compound	space group	case	expt.	theory	remark	theoretical band gap E_g [eV]
TaNb2HfN4	Pmm2	on the lattice of TaNb2VN4	-	hybrid DFT (HSE06)	-	0.0
InGaB2N4	Amm2	+3.6% uniaxial strain along [010], other dimensions held	-	hybrid DFT (HSE06)	-	3.0
ScVF6	Fm-3m	-	-	LDA+U	doubtful: the run may have ended in a false, metastable or unconverged electronic or spin state	0.0
Mg3ZnO4	P3m1	-	-	WC	-	2.2
In6AlAs7	I-4m2	on the lattice of In6AlP7	-	DFT-PBEsol	-	0.4
Li3Zr3PdPt2Ga3	Imm2	-	-	DD-PBE0	-	1.3
cinnabar (mercuric sulfide)	-	+0.8% biaxial strain in the (11-20) plane	unstrained HgS (P3121): band gap = 2.1 eV (red form)	r2SCAN+D4+SOC	-	1.9
Ta5V	Cmmm	+1.5% biaxial strain in the (010) plane	-	HISS	-	0.0
TiNi2	Fd-3m	+1.6% uniaxial strain along [001]	-	hybrid DFT (HSE06)	-	0.0
Rb4SSe	R-3m	-	-	DFT-PBEsol	-	1.9
Ta2VCo2Cu	C2/m	-	-	TASK	-	0.0
Cs2MgCdAs2	P-4m2	-	-	hybrid DFT (HSE06)	-	1.2
MgCd4S2Se3	Imm2	-	-	DFT-PBEsol	-	0.9
Nb2Cr3Mo	R-3m	-	-	DFT (r2SCAN)	-	0.0
Cd3PbS3Te	P3m1	-	-	hybrid DFT (HSE06)	-	1.3
Ga4Al2As5Sb	P3m1	-	-	hybrid DFT (HSE06)	-	0.7
InB4P4Sb	I-4	on the lattice of GaB4P4Sb	-	HISS	-	2.0
CsK3Cl4	Cmmm	+1.5% biaxial strain in the (010) plane	-	hybrid DFT (HSE06)	-	6.1
indium niobate	Cmmm	-	-	r2SCAN0	-	4.8
Ta3Pd2	I4/mmm	+1% biaxial strain in the (001) plane	-	hybrid DFT (HSE06)	-	0.0
aluminum monotelluride	Fm-3m	+1.5% uniaxial strain along [001], other dimensions held	-	hybrid DFT (HSE06)	-	0.0
tetradymite (Bi2Te2S)	R-3m	+3.38% shear strain between [1-100] and [0001]	unstrained Bi2Te2S (R-3m): band gap = 0.22 eV (polycrystal, from the Seebeck coefficient against temperature)	M06-HF	-	5.2
L12 ScRh3	-	-	-	sX-LDA	-	0.0
molybdenum	Fddd	-	Mo (Im-3m): band gap = 0 eV (a metal, no gap)	DFT (r2SCAN)	-	0.0
15R-zinc sulphide	-	-0.8% biaxial strain in the (0001) plane	unstrained ZnS (zincblende, F-43m): band gap = 3.8 eV (direct)	r2SCANh	-	3.5
LaNiCu2	R3m	-	-	HSE12s	-	0.0
scandium(III) selenide	R-3	-	Sc2Se3 (Fddd): band gap = 2.13 eV	DFT (LDA)	-	0.7
ZrRhSb	F-43m	-	-	hybrid DFT (HSE06)	-	1.6
KAu2PSe4	I222	at 6 GPa	-	GW (G0W0@r2SCAN)	-	0.7
HRhS2	Pmn21	+1% biaxial strain in the (010) plane	-	r2SCAN+D3(BJ)	-	0.5
Ag2Ga2GeO6	C2/m	-	-	hybrid DFT (HSE06)	-	2.4
SrGe2I6	C2/m	-	-	rVV10	-	2.2